Computed values

| formula | symmetry | experiment | method | V/N [A^3/atom] |
|---|---|---|---|---|
| Sr2LaY | P4mm | - | r2SCAN | 44.9 |
| La2Ir4GaGe3 | P-4m2 | - | r2SCAN | 18.7 |
| CaLaGa2 | Fm-3m | - | r2SCAN | 25.7 |
| TmRhIn | P-62m | volume = 20.44 Å³/atom (diffraction) | r2SCAN | 20.4 |
| La7RhPt4 | Cm | - | r2SCAN | 29.3 |
| Au2GeTe3 | Imm2 | - | r2SCAN+rVV10 | 29.9 |
| LiNiPaSe3 | P2_1/m | - | r2SCAN | 20.9 |
| Na2CoAgH6 | P-3m1 | - | r2SCAN | 11.2 |